{"compound": "CdCl2", "space_group": "R-3m, #166", "system": "on the lattice of CdBr2", "method": "PBE+D3(BJ)", "remark": "without LO-TO splitting", "top optical phonon [cm-1]": 201}
{"compound": "K2HgF2Cl2", "space_group": "I4/mmm", "method": "vdW-DF2", "volume [Å³/atom]": 30}
{"compound": "YScN2", "space_group": "P4/mmm, #123", "system": "+1.6% uniaxial strain along [110]", "method": "rSCAN", "calculated smallest direct gap [eV]": 0.393}
{"compound": "ZrTiO4", "space_group": "Pc, #7", "method": "r²SCAN", "remark": "doubtful", "mean electron mass [m_e]": 1.94}
{"compound": "CrHfCN", "space_group": "P4/mmm", "method": "MACE-MPA-0 (machine-learned potential)", "remark": "without LO-TO splitting", "top optical phonon [cm-1]": 594}
{"compound": "wurtzite CdO", "method": "PET-OMat-S (machine-learned potential)", "remark": "without LO-TO splitting", "top optical phonon [cm-1]": 428, "experimental value": "CdO (rocksalt, Fm-3m): highest zone-centre phonon = 262 cm⁻¹ (infrared measurements)"}
{"compound": "SnPtSe4", "system": "freestanding sheet", "method": "GGA-PBEsol", "electron affinity [eV]": 4.6}
{"compound": "SnZnO2", "space_group": "Aem2, #39", "method": "rev-vdW-DF2", "density [g/cm³]": 6.124, "mean distance to the nearest neighbour [Å]": 1.995, "lattice constant a [Å]": 9.730, "lattice constant b [Å]": 4.675, "lattice constant c [Å]": 5.153, "mean distance from the Zn site to its 2 nearest neighbours [Å]": 1.947}
{"compound": "cubic perovskite RbMgF3", "method": "SevenNet-0 (machine-learned potential)", "volume [Å³/atom]": 14}
{"compound": "chalcopyrite CuInSe2", "space_group": "I-42d, #122", "system": "-2% uniaxial strain along [001]", "method": "PBE+D3(BJ)", "volume [Å³/atom]": 25, "experimental value": "unstrained CuInSe2 (I-42d): volume = 24.26 Å³/atom (diffraction)"}
{"compound": "CsCl-type CsBr", "space_group": "Pm-3m", "system": "-2.4% biaxial strain in the (110) plane", "method": "HSE06@PBE", "calculated band gap [eV]": 5.8, "experimental value": "unstrained CsBr (Pm-3m): band gap = 7.3 eV"}
{"compound": "PdAu4Cu3Sn4", "space_group": "C2/m, #12", "method": "DFT-LDA", "energy of formation [eV/atom]": -0.2}